Computed values

At the HSE06 level, CaNi$_{2}$AlAs (I-4m2) (remark: doubtful: it includes the strain energy of another functional's geometry) shows an E$_{form}$ of -0.49 eV atom⁻¹. According to r²SCAN, Sn3Se4 (C2/m) has an E$_{form}$ of -0.38 eV atom⁻¹. According to r2SCAN+rVV10, SnPt$_{2}$SSe$_{5}$ (P3m1) has an E$_{form}$ of -0.44 eV atom⁻¹. At the HSE06 level, Cs$_{3}$NbO$_{4}$ (Imm2) ((001) biaxial strain, ε = +0.75%) (remark: doubtful) shows a direction-averaged hole mass m$_{h}$ (harmonic mean) of 5.543 m_e. According to r2SCAN+D3(BJ), In2TeSe (P3m1) has a direction-averaged hole mass m$_{h}$ (harmonic mean) of 0.169 m_e, an arithmetic mean of the Voigt and Reuss shear moduli of 14.31 GPa, an aggregate Young's modulus Y (VRH) of 35.99 GPa, a second-order elastic constant C$_{11}$ of 61.38 GPa and a second-order elastic constant C$_{12}$ of 19.45 GPa. At the r²SCAN level, LiLa$_{2}$AuO$_{2}$Te$_{2}$ (P-4m2) shows an electron band mass of 2.88 m_e. According to r²SCAN, AgZn$_{5}$ (Cmmm) has a first-shell Zn bond distance (max.) of 2.802 Å. At the PBEsol level, Au5In4Bi (P3m1) shows a mean atomic volume of 22.8 Å^3/atom. At the r²SCAN level, MgHf2Ni9 (P4/mmm) (+2.4% biaxial strain in the (001) plane) shows a DOS near E$_{F}$ (about ±0.4 eV) of 0.612 states/eV per atom, a spin polarization near the Fermi level of -38.94 %, a largest local spin magnetic moment μ$_{spin}$ of 0.538 μ_B and an average in-plane normal stress (+ tensile, − compressive) of 5.249 GPa. At the PBEsol level, SrNi$_{3}$B (Imma) shows an E$_{form}$ of -0.22 eV atom⁻¹. At the LDA level, ZnMoN$_{2}$ (P-3m1) shows a DOS near E$_{F}$ (about ±0.4 eV) of 0.341 states/eV per atom. At the PBEsol level, WCu$_{5}$ (Amm2) ((100) biaxial strain, ε = -3%) shows a DOS near E$_{F}$ (about ±0.2 eV) of 0.532 states/eV per atom, a strain energy per atom of 28.29 meV atom⁻¹ and an average in-plane normal stress (+ tensile, − compressive) of -13.04 GPa. At the PBEsol level, Y$_{3}$Cr$_{5}$O$_{12}$ (Ia-3d) shows an E$_{form}$ of -2.47 eV atom⁻¹. At the HSE06 level, α-MoB2 (P6/mmm) (+3% biaxial strain in the (11-20) plane) shows a DOS near E$_{F}$ (about ±0.2 eV) of 0.432 states/eV per atom, a mean Fermi velocity ⟨v$_{F}$⟩ of 7.243 10⁵ m/s, a strain energy per atom of 30.85 meV atom⁻¹ and an average in-plane normal stress (+ tensile, − compressive) of 18.23 GPa. According to PBEsol, Ti2Co2Pd2GaAl (P-4m2) has an E$_{form}$ of -0.58 eV atom⁻¹. At the PET-OMat-S (machine-learned potential) level, GdNiPb$_{2}$ (P4/nmm) shows a softest optical mode frequency at q = 0 (negative if unstable) of -26.93 1/cm. At the PBEsol level, VTiAs$_{2}$ (Pmc2$_{1}$) shows an incompressibility of 131 GPa. According to rVV10, C$_{18}$H$_{14}$N$_{2}$S$_{4}$ (P2$_{1}$/c) ((100) biaxial strain, ε = +1%) (remark: doubtful) has an electron band mass of 3.02 m_e. At the HSE06+D3 level, CS14 (R-3m) (at 2 GPa) shows a lattice parameter a of 10.44 Å, a unit-cell parameter c of 11.11 Å, a crystallographic density D$_{x}$ of 2.192 g cm⁻³, a mean nearest-neighbour (NN) spacing of 1.933 Å, a shortest C nearest-neighbour distance of 1.541 Å and a first-shell C bond distance (max.) of 1.541 Å. Measurements on CS14 (R-3m) at ambient pressure find a = 10.668, c = 11.551 Å (diffraction). According to PET-OMat-S (machine-learned potential), Ba2Pt3AgSn4 (P-4m2) has a mean atomic volume of 25.4 Å^3/atom. According to LDA, NbV$_{2}$Si (Ama2) ((100) biaxial strain, ε = -0.5%) has a calculated band-gap energy of 0.00 eV. At the rVV10 level, Pb2MgSTeSe (Cm) (remark: doubtful: it includes the strain energy of another functional's geometry) shows an E$_{form}$ of -0.70 eV atom⁻¹. According to GAM, tetragonal CaVNO2 (I4/mcm) (keeping the CaTaNO2 lattice) has a DOS near E$_{F}$ (about ±0.2 eV) of 0.288 states/eV per atom. According to rev-vdW-DF2, Sr$_{4}$O$_{3}$ (R-3m) (external pressure of 4 GPa) has a DOS near E$_{F}$ (about ±0.2 eV) of 0.334 states/eV per atom.